crystal & symmetry & case & method & remark & calculated Eg [eV] & experiment \\
\hline
CsRbSe & F4̄3m, cubic & - & MS1 & - & 2.29 & - \\
Ca2CdP2 & P3m1 & - & GGA-PBEsol & - & 0.82 & Ca2CdP2 (Cmc21): optical gap 1.98 eV (at an unstated temperature, by optical measurements) \\
SrAuGe₃ & I4mm, tetragonal & - & optB88-vdW & - & 0.00 & - \\
Ru4PtNi & Cmmm & on the lattice of Fe4PtNi & DFT-LDA & - & 0.00 & - \\
KLi₂F₃ & I4/mmm, tetragonal & - & DD-r2SCANH & - & 12.88 & - \\
MoTaC2 & P3m1 & - & HSE06 hybrid DFT & - & 0.00 & - \\
CaO4Br2 & Ccce & on the lattice of SrO4Br2 & r2SCAN+D3(BJ) & - & 2.22 & - \\
Cu2AlBSe4 & I-4 & - & evGW0@PBEsol & - & 2.44 & - \\
ZrSSe & P-3m1 & on the lattice of PtSSe & HSE06+D3(BJ) & doubtful: it relaxed to a cell whose proportions differ from the given one's by over 8% & 0.00 & ZrSSe (P-3m1): band gap 1.46 eV (single crystal, n-type, approximate) \\
TiZrO4 & Pmc21 & - & HSE06 hybrid DFT & - & 4.33 & TiZrO4 (alloy, Pbcn): band gap 3.65 eV (diffuse reflectance at room temperature) \\
ordered SnS₀.₁₂₅Se₀.₃₇₅Te₀.₅ & R3̄m, rhombohedral & on the lattice of Pb8SSe3Te4 & HSE06 hybrid DFT & - & 0.20 & - \\
RbBaHgAs & F4̄3m, cubic & - & HSE06 hybrid DFT & - & 1.11 & - \\
Al₅P₃BiSb & R3m, rhombohedral & - & r2SCAN meta-GGA & doubtful: the gap is so narrow that the bands may be crossed or inverted & 0.02 & - \\
BaPbTe2 & R-3m & on the lattice of BaCaTe2 & optB88-vdW & - & 1.68 & - \\
Pt4NiPd3Si4 & I-42m & - & HSE06 hybrid DFT & - & 0.00 & - \\
NbN & Cm, monoclinic & on the lattice of WN & r2SCAN meta-GGA & - & 0.00 & unstrained NbN (phase not stated): band gap 0 eV (a metal, no gap) \\